Simulation summary

La(CN2)F [Cmcm] was studied in DFT (r2SCAN), where its r2SCAN electronic dielectric constant equals 4.04.
Within DFT (r2SCAN), a monoclinic Zr2AlGe(012) slab [No. 11] is found to have a work function of 4.3 eV.
rhombohedral Cd5Se4S [No. 160] was studied in G0W0 with spin-orbit coupling, where its calculated energy band gap equals 1.6 eV.
tetragonal RbLiSe [No. 129] was studied in DFT (r2SCAN), where its shear modulus G equals 14 GPa and its Young's modulus E equals 35 GPa.
Within DFT (r2SCAN), a triclinic Pd13B2(131) slab [No. 2] is found to have a work function of 5.0 eV.
Experiment gives TiCu (P4/nmm) a formation enthalpy of -19.2 kJ/mol (powder, high-temperature calorimetry). Within DFT (r2SCAN), γ-TiCu is found to have a formation energy of -0.1 eV per atom.
Within r2SCAN+rVV10, orthorhombic Cs2WO4 (caesium tungstate) [No. 62] is found to have a shear modulus G of 10 GPa and a Young's modulus E of 27 GPa.
Within r2SCAN, against HSE06's band edges, a substitutional arsenic impurity at the silicon site in monoclinic SiO2 (silicon dioxide) [No. 8] is found to have a donor level below the CBM of 3.59 eV, an acceptor level above the VBM of 4.19 eV and a depth of the deepest CTL from the closest band edge of 3.59 eV.
Within r2SCAN+D4, a rhombohedral Ag2HfBr6(10-14) slab [No. 148] is found to have an E_surf of 0.1 J/m2.
Within DFT (r2SCAN), a cubic TiRh2Be(100) slab [No. 225] is found to have a work function of 3.7 eV.
Within r2SCAN+U, Ba16Mn7GaO32 [C2/m] is found to have a formation energy of -2.6 eV per atom.
Within DD-RSH-CAM, trigonal BaCa2MgSi2O8 [No. 147] is found to have a calculated fundamental gap at the DD-RSH-CAM level of 8.80 eV.
HgGe2O5 [P-1] was studied in DFT (r2SCAN), where its magnetic moment per atom equals 0.0 Bohr magnetons per atom.
Within DFT (r2SCAN), monoclinic Pd8Al2Sb [No. 12] is found to have a shear modulus G of 38 GPa and a Young's modulus E of 104 GPa.
Within HSE06, as a correction to r2SCAN+rVV10, the (101) surface of BaPbO3 [Imma] (remark: from the mean of two faces 1.6 eV apart; about 1.6 eV more on a face of like energy) is found to have an ionization energy I from DFT-HSE06 of 5.31 eV and an EA (HSE06) of 4.78 eV.
rhombohedral ZnGaAsS [No. 160] was studied in hybrid DFT (HSE06), where its bulk modulus K at the HSE06 level equals 72 GPa, its shear modulus (HSE06) equals 41 GPa and its HSE06 Young's modulus equals 103 GPa.